HfCr2 in Fd-3m was studied in HISS, where its near-Fermi-level density of states (DOS, window half-width ≈ 0.4 eV) equals 0.432 states/eV per atom, its Voigt–Reuss–Hill shear modulus equals 50.02 GPa, its Hill Young's modulus EH equals 139.7 GPa, its elastic modulus C11 equals 258.4 GPa, its elastic modulus C12 equals 206.9 GPa and its elastic modulus C44 equals 77.83 GPa.
RbAlP in C2/m was studied in DFT-LDA, where its computed band gap Eg equals 0.6 eV.
trigonal ordered SnSSe0.75Te0.25 in P3m1, trigonal was studied in r2SCAN+D3(BJ), where its enthalpy of formation equals -0.4 eV per atom.
Within HSE06 hybrid DFT, tetragonal GeSe2 (germanium diselenide) in I-42d, tetragonal is found to have an enthalpy of formation of -0.3 eV per atom. As measured, GeSe2 (phase not stated) has a formation enthalpy of -93.2 kJ/mol (single crystal, 298.15 K, mean of two discrepant calorimetric methods, uncertainty 12 kJ/mol, fluorine combustion).
monoclinic ordered CoSi0.5Ge0.5 in Pm, monoclinic (4/4 SL) was studied in HSE06 hybrid DFT, where its cell volume per atom equals 12 Å^3/atom.
monoclinic ordered SnS0.25Se0.75 in Pm, monoclinic was studied in GW (G₀W₀@PBEsol), where its computed band gap Eg equals 0.8 eV. Experimentally, SnS0.25Se0.75 (alloy, Pnma) has a band gap of 0.94 eV (300 K).
Within DFT-LDA, orthorhombic HfMn2Co2Zn in Imm2, orthorhombic (1/1 SL) (remark: not the ground state) is found to have a magnetization M of 0.4 μB per atom.
hexagonal NpAlGa in P6/mmm, hexagonal (2/2 SL) was studied in PBEsol+SOC, where its near-Fermi-level density of states (DOS, window half-width ≈ 0.4 eV) equals 1.379 states/eV per atom, its highest spin magnetic moment among all atomic sites equals 3.196 μ_B and its max. abs. orbital moment on a single atom equals 2.488 μ_B.
HfNbS2Te2 in P3m1 was studied in LAK (remark: doubtful: it includes the strain energy of another functional's geometry), where its enthalpy of formation equals -1.0 eV per atom.
Within vdW-DF-cx, orthorhombic YPtSi2 in Cmcm, orthorhombic is found to have a near-Fermi-level density of states (DOS, window half-width ≈ 0.4 eV) of 0.328 states/eV per atom.
Within SevenNet-0 (machine-learned potential), tetragonal Pd2AlCu in P4/mmm, tetragonal (1/1 SL) is found to have an enthalpy of formation of -0.6 eV per atom.
orthorhombic Zr4Co4NiPd in Pmmm, orthorhombic (1/1 SL) was studied in r2SCAN meta-GGA, where its enthalpy of formation equals -0.3 eV per atom.
tetragonal LaNiSiN in P4/nmm, tetragonal was studied in r2SCAN meta-GGA, where its lattice parameter a equals 3.827 angstrom, its unit-cell edge length c equals 8.325 angstrom, its volumetric mass density equals 6.527 g/cm^3, its mean nearest-neighbor separation equals 2.078 angstrom and its mean nearest-neighbour distance of Si equals 1.771 angstrom.
rhombohedral ordered Zn0.5Cd0.5TiO3 in R3, rhombohedral (2/2 SL) was studied in BEEF-vdW, where its enthalpy of formation equals -2.3 eV per atom.
Within GGA-PBEsol, HfZrNi2Au2Al2 in P3m1 (3 + 3 superlattice) is found to have a near-Fermi-level density of states (DOS, window half-width ≈ 0.4 eV) of 0.470 states/eV per atom.
Within GGA-PBEsol, trigonal ordered CsZnAs0.5P0.5 in P-3m1, trigonal (2/2 SL) (remark: doubtful: the gap is so narrow that the bands may be inverted) is found to have a mh* (harmonic average over directions) of 0.125 m0.